Computed values

In4SnMgSe8 in R3m / r²SCAN / cell parameter a: 8.173 Å / lattice parameter c: 19.81 Å
Sr2Ir4InSb3 in C222 / r²SCAN / cell parameter a: 6.299 Å / unit cell dimension b: 6.305 Å / lattice parameter c: 11.03 Å
Al6Cu2Ru in P-3m1, Li on the Cu site (Li_Cu), on 1 of 8 sublattice sites / r²SCAN / cell parameter a: 4.052 Å / lattice parameter c: 10.30 Å / average nearest-neighbor distance at the 8-coordinate dopant site: 2.642 Å / lattice volume change on a per-atom basis: 1.186 %
zinc-blende AlP in F-43m, Mo on the Al site (Mo_Al), on 1 of 27 sublattice sites / r²SCAN / cell parameter a: 5.483 Å / average nearest-neighbor distance at the 4-coordinate dopant site: 2.407 Å / lattice volume change on a per-atom basis: 0.203 %
Pt4Ni in I4/m / r²SCAN / cell parameter a: 6.122 Å / lattice parameter c: 3.888 Å / D_calc: 19.12 g/cm3 / average nearest-neighbor distance: 2.708 Å / average bond length from Ni to its 12 closest atoms: 2.734 Å
AuLa2LiO2Se2 in P-4m2, Mg on the Li site (Mg_Li), on 1 of 4 sublattice sites / GGA-PBEsol / cell parameter a: 4.090 Å / lattice parameter c: 9.065 Å / average nearest-neighbor distance at the 8-coordinate dopant site: 2.799 Å / lattice volume change on a per-atom basis: 1.846 %
RhMoZrHf in F-43m, Ni on the Rh site (Ni_Rh), on 1 of 8 sublattice sites / r²SCAN / cell parameter a: 6.551 Å / average nearest-neighbor distance at the 8-coordinate dopant site: 2.832 Å / lattice volume change on a per-atom basis: -0.348 %
Ag3In2Sb2 in P-1 / r²SCAN (remark: doubtful: the cells may differ in a second way, such as a distortion that only some of them made, so their differences needn't come from the stated change) / cell parameter a: 4.636 Å / unit cell dimension b: 6.599 Å / lattice parameter c: 6.654 Å / D_calc: 7.821 g/cm3
V5S8 in C2/m, Cr on the vanadium site (Cr_V) (site 3 of 3), on 1 of 10 sublattice sites / GGA-PBEsol / cell parameter a: 11.14 Å / unit cell dimension b: 6.519 Å / lattice parameter c: 7.740 Å / average nearest-neighbor distance at the 6-coordinate dopant site: 2.341 Å / lattice volume change on a per-atom basis: -0.130 %
TaYBa2O6 in I4/m / HSE / cell parameter a: 5.950 Å / lattice parameter c: 8.463 Å / D_calc: 7.099 g/cm3 / average nearest-neighbor distance: 2.186 Å / average bond length from Ba to its 12 closest atoms: 2.986 Å
Zr3N2S in P63/mmc, Br substituting for S, 1 in 6 / r²SCAN / cell parameter a: 3.292 Å / lattice parameter c: 17.86 Å / average nearest-neighbor distance at the 6-coordinate dopant site: 2.763 Å / lattice volume change on a per-atom basis: 1.055 %
Na2PSe3 in Cmce, S on the P site (S_P), on 1 of 4 sublattice sites / GGA-PBEsol / cell parameter a: 11.60 Å / unit cell dimension b: 13.16 Å / lattice parameter c: 7.926 Å / average nearest-neighbor distance at the 4-coordinate dopant site: 2.359 Å / lattice volume change on a per-atom basis: -0.869 %
VRbP2S7 in C2, Br on the S site (Br_S) (site 2 of 4), on 1 of 28 sublattice sites / r²SCAN / cell parameter a: 8.659 Å / unit cell dimension b: 9.800 Å / lattice parameter c: 6.595 Å / avg. dopant–NN distance: 2.352 Å / lattice volume change on a per-atom basis: 1.440 %
AlZnHf4N2 in P-6m2 / r²SCAN / cell parameter a: 3.203 Å / lattice parameter c: 14.01 Å / D_calc: 11.13 g/cm3 / average nearest-neighbor distance: 2.401 Å / min. internuclear distance: 2.222 Å
Mo5W5Nb2 in C2/m / r²SCAN / cell parameter a: 9.565 Å / unit cell dimension b: 4.496 Å / lattice parameter c: 9.521 Å
AgAu5 in Cmmm / r²SCAN / cell parameter a: 4.162 Å / unit cell dimension b: 12.58 Å / lattice parameter c: 4.006 Å
Mo2W2SSe7 in P3m1 / r²SCAN+rVV10 / cell parameter a: 3.290 Å / lattice parameter c: 26.09 Å
alpha-SnSe in Pnma / r²SCAN+rVV10 / cell parameter a: 11.59 Å / unit cell dimension b: 4.126 Å / lattice parameter c: 4.566 Å; vs experiment: a = 11.53 Å (low-temperature orthorhombic, Pnma setting, powder XRD, on the paper's own axes)
AlGa2InAs4 in Pm, Si on the Al site (Si_Al), on 1 of 4 sublattice sites / r²SCAN / cell parameter a: 7.115 Å / unit cell dimension b: 4.096 Å / lattice parameter c: 7.073 Å / average nearest-neighbor distance at the 4-coordinate dopant site: 2.418 Å / lattice volume change on a per-atom basis: 0.559 %
IrCaP in P2_13 / r²SCAN / cell parameter a: 6.183 Å / D_calc: 7.398 g/cm3 / average nearest-neighbor distance: 2.500 Å / min. internuclear distance: 2.250 Å
Ir3Ca5O12 in P-62m, Er on the Ca site (Er_Ca) (6-fold site), on 1 of 10 sublattice sites / GGA-PBEsol / cell parameter a: 9.294 Å / lattice parameter c: 3.195 Å / average nearest-neighbor distance at the 6-coordinate dopant site: 2.330 Å / lattice volume change on a per-atom basis: -0.277 %
AlAg2La8 in C2/m / r²SCAN / cell parameter a: 18.96 Å / unit cell dimension b: 5.292 Å / lattice parameter c: 7.533 Å / D_calc: 6.385 g/cm3 / average nearest-neighbor distance: 3.101 Å / lattice parameter β (conventional cell): 111.3 °
alpha-Mg2C3, Re on the Mg site (Re_Mg), 4.17% Re-doped / r²SCAN / cell parameter a: 5.256 Å / unit cell dimension b: 6.427 Å / lattice parameter c: 3.692 Å / average nearest-neighbor distance at the 5-coordinate dopant site: 2.100 Å / lattice volume change on a per-atom basis: -0.446 %
RhNb in Pmma, Hf on the Nb site (Hf_Nb) (site 2 of 2), on 1 of 12 sublattice sites / r²SCAN / cell parameter a: 13.71 Å / unit cell dimension b: 2.861 Å / lattice parameter c: 4.828 Å / average nearest-neighbor distance at the 12-coordinate dopant site: 2.840 Å / lattice volume change on a per-atom basis: 0.841 %